DFT results

compound & space group & system & functional & remark & result & experimental value \\
\hline
Ba2SrCl6 & P-62m & S_Cl center (12-fold site), 1 in 36 & DD-RSH-CAM & doubtful & computed maximum gap around the Fermi energy 3.876 eV & - \\
thallium tin trichloride & P-1 & Kr_i^{0} center, 30-atom cell & r2SCAN+rVV10 & - & computed maximum gap around the Fermi energy 2.665 eV; computed highest occupied to lowest unoccupied eigenvalue gap 2.665 eV & - \\
cubic magnesium nitride & - & F_N center (site 1 of 2), 1 in 16 & RS-DDH & - & computed maximum gap around the Fermi energy 1.886 eV; computed highest occupied to lowest unoccupied eigenvalue gap 1.886 eV & undoped Mg3N2 (Ia-3): band gap 2.8 eV \\
InGa7P6Sb2 & Pm & Ge_Sb center (next to 3 Ga and 1 In), 1 in 4 & r2SCAN & - & computed maximum gap around the Fermi energy 0.376 eV; computed highest occupied to lowest unoccupied eigenvalue gap 0.000 eV & - \\